First-principles data

monoclinic AlInO3 in C2/m, (100) slab, 18.9 Å thin film by DFT (PBEsol) -> electron affinity (EA) 4.19 eV
HfSiO4 in I41/amd, (110) surface, 4.6 Å film by DFT (LDA) -> electron affinity (EA) 4.11 eV
rutile GeO2 in P42/mnm, (100) slab, 6.6 Å thin film by DFT (PBEsol) -> electron affinity (EA) 6.11 eV
wurtzite Si0.5Ge0.5, (11-20) slab, H-passivated thin film, t = 11.9 Å by DFT (r2SCAN) -> electron affinity (EA) 3.16 eV
hexagonal MoSSe in P63mc, isolated sheet, 2-layer stack by DFT (LDA) (remark: doubtful) -> electron affinity (EA) 3.89 eV
trigonal ordered ZnS0.5Se0.5 in P3m1, (11-20) slab, 5.9 Å thin film by DFT (PBE) -> electron affinity (EA) 3.62 eV
monoclinic Ga2O3, (100) slab, 12.1 Å thin film by RPBE -> electron affinity (EA) 4.72 eV; vs measured: electron affinity = 4 eV (single crystal, (100) face, photoemission spectroscopy)
monoclinic B2NAs in Cm, (010) slab, 7.0 Å thin film by DFT (PBE) -> electron affinity (EA) 4.36 eV
hexagonal InTe in P63/mmc, isolated sheet, 3-layer stack by PBE+D3(BJ) -> electron affinity (EA) 4.20 eV
KGaF4 in I-4m2, (100) surface, 7.4 Å film by DFT (LDA) -> electron affinity (EA) 4.14 eV
trigonal Zn4SSe2Te in P3m1, (11-20) slab, 6.1 Å thin film by DFT (PBE) -> electron affinity (EA) 3.61 eV
rhombohedral ZnScInO4 in R3m, (11-20) slab, 6.8 Å thin film by DFT (PBE) -> electron affinity (EA) 3.39 eV
CuPt-ordered GaP0.5As0.5, (11-20) slab, 4.0 Å thin film by WC -> electron affinity (EA) 3.67 eV
zinc-blende CdS in F-43m, (110) surface, 4.2 Å film by DFT (PBE) -> electron affinity (EA) 3.91 eV; vs measured: CdS (P63mc): electron affinity = 4.5 eV (approximate value)
tetragonal ordered Sn0.5Si0.5O2 in P-421m, (100) slab, 4.5 Å thin film by HSE06@PBE -> electron affinity (EA) 4.99 eV
monoclinic SnGeSb4Se8 in Cm, isolated sheet, thickness 1 layer by HSE06@PBE (remark: doubtful: the step to a band edge, which was taken from another method's bands, may not hold here) -> electron affinity (EA) 5.23 eV
B1 AgCl, (001) slab, 10.9 Å thin film by DFT (PBE) -> electron affinity (EA) 4.33 eV; vs measured: AgCl (Fm-3m): electron affinity = 3 eV
ordered In0.5Ga0.5Te, isolated sheet by DFT (PBEsol) (remark: doubtful) -> electron affinity (EA) 3.91 eV
rhombohedral Bi2Te3 in R-3m, isolated sheet, 3-layer stack by PBEsol0 -> electron affinity (EA) 4.23 eV; vs measured: Bi2Te3 (R-3m): electron affinity = 5.2 eV
ZnSnS2, isolated sheet by hybrid DFT (HSE06) (remark: doubtful) -> electron affinity (EA) 4.17 eV
rhombohedral SnSb2Se2Te2 in R3m, isolated sheet, thickness 1 layer by rVV10 (remark: doubtful) -> electron affinity (EA) 4.54 eV
rutile-type SiO2, (100) slab, 6.3 Å thin film by DFT (PBEsol) -> electron affinity (EA) 4.14 eV; vs measured: SiO2 (amorphous): electron affinity = 0.9 eV (300 K, approximate)
CdSnPBi in R3m, (11-20) surface, 8.9 Å film by DFT (PBE) -> electron affinity (EA) 4.20 eV
tetragonal InRbS2 in I-42d, (110) slab, 10.4 Å thin film by vdW-DF-C09 -> electron affinity (EA) 2.84 eV
orthorhombic Al3P2As in Imm2, (010) slab, 5.9 Å thin film by DFT (PBEsol) -> electron affinity (EA) 5.24 eV
Bi3SbTe6 in Pm, sheet, 2 layers by PBEsol+D3 -> electron affinity (EA) 4.56 eV
monoclinic ordered Hf0.5Zr0.5O2 in Pc, (010) slab, 5.1 Å thin film by DFT (PBEsol) -> electron affinity (EA) 3.77 eV
monoclinic Ga2Li2Se3S in Cm, (010) slab, 9.8 Å thin film by PBE+D3 -> electron affinity (EA) 4.41 eV
rhombohedral Sb2SeTe2 in R3m, isolated sheet, thickness 1 layer by vdW-DF-cx (remark: doubtful) -> electron affinity (EA) 4.68 eV
MoSe2, Fe-on-Mo substitution (Fe_Mo) in a sheet, with 25% iron by PW91 -> electron affinity (EA) 4.79 eV
rhombohedral ordered In0.5Al0.5Sb in R3m, (11-20) slab, 6.7 Å thin film by DFT (LDA) -> electron affinity (EA) 4.93 eV
orthorhombic TiZr2HfS8 in Amm2, isolated sheet, thickness 1 layer by DFT (LDA) -> electron affinity (EA) 5.69 eV